DFT results

| Crystal | Space group | Case | Functional | Result | experimental value |
|---|---|---|---|---|---|
| La4PS3 | I4/mmm | - | r2SCAN+rVV10 | calculated band gap 0.00 eV | - |
| Pd5AlSe | P4/mmm | - | DFT-r2SCAN | unscreened plasma energy of free electrons 3.28 eV; least unscreened plasma energy over polarisations 3.23 eV; lowest plasmon 15.06 eV; plasmonic quality −ε1/ε2 at 633 nm 0.52; sunlight absorbed by an opaque piece 38 %; daylight through a 10 nm film 24 % | - |
| Ba4GaSn3 | Pmm2 | - | DFT-r2SCAN | energy of formation -0.75 eV/atom | - |
| Pd5InTe | P4/mmm | - | DFT-r2SCAN | mean Bader basin volume (Pd) 17.4 Å³; mean Bader basin volume (In) 14.9 Å³; mean Bader basin volume (Te) 20.8 Å³ | - |
| Y6As3TeS2 | C2/m | - | DFT-r2SCAN | permittivity at 633 nm (ε1) 3.7; permittivity at 633 nm (ε2) 1.3 | - |
| rock salt LaSb | Fm-3m | - | r2SCAN+rVV10 | absorption of a small sphere in water (400 to 700 nm) 11 μm²/μm³; absorption of a small sphere in water (700 to 1350 nm) 4.9 μm²/μm³ | - |
| K3Ra2UO6 | C2/m | - | r2SCAN+U shifted to the HSE06 gap | refractive index at long wavelengths 1.84; electronic permittivity 3.37; refractive index at 589 nm 1.87; birefringence at long wavelengths 0.055; birefringence at 589 nm 0.062; Abbe number 32 | - |
| RhAg2Au8 | C2/m | - | DFT-r2SCAN | mean interband ε2 from 800 to 2500 nm 41 | - |
| CaCo2As2 | I4/mmm | - | DFT-r2SCAN | unscreened plasma energy of free electrons 4.18 eV; least unscreened plasma energy over polarisations 3.91 eV; lowest plasmon 17.78 eV; plasmonic quality −ε1/ε2 at 633 nm 0.01; sunlight absorbed by an opaque piece 49 %; daylight through a 10 nm film 34 % | plasma energy 3.22 eV (single crystal, in the basal plane, 300 K, ab-plane reflectance) |
| Pt2RhGe | Fmmm | - | DFT-r2SCAN | unscreened plasma energy of free electrons 3.13 eV; sunlight absorbed by an opaque piece 40 %; daylight through a 10 nm film 14 %; mean interband ε2 from 800 to 2500 nm 41 | - |
| BaV2F6 | P-31m | - | r2SCAN+U | gap slope with pressure 32.0 meV/GPa; calculated gap slope with log volume -2.06 eV; calculated least direct gap slope with log volume -2.14 eV; log moment slope with log volume 0.09; hydrostatic bulk modulus 64.2 GPa | - |
| Nb6RhIr | Pm-3 | iridium-193 Mössbauer spectra | DFT-r2SCAN | isomer shift against Ir metal (Ir) 1.69 mm/s; quadrupole splitting (Ir) 0.00 mm/s | - |
| Y3SeS2 | Immm | - | DFT-r2SCAN | absorption of a small sphere in water (400 to 700 nm) 62 μm²/μm³; absorption of a small sphere in water (700 to 1350 nm) 3.1 μm²/μm³ | - |
| Ti2FePt2CuAl2 | P-4m2 | - | DFT-r2SCAN | field gradient Vzz (Ti) -1.16 ×10²¹ V/m²; field gradient's asymmetry (Ti) 0.93; quadrupole coupling size (Ti) 6.95 MHz; highest NQR line (Ti) 1.35 MHz; field gradient Vzz (Fe) 0.52 ×10²¹ V/m²; field gradient's asymmetry (Fe) 0.00 | - |
| BiAsSe3 | P21/m | - | r2SCAN+rVV10 | distance to the next valence band 0.15 eV | - |
| LiMnGeO4 | Imma | - | r2SCAN+U | electrons per atom (filled shells, O 2p) 5.1; band centre from the valence band top (filled shells, O 2p) -3.92 eV | - |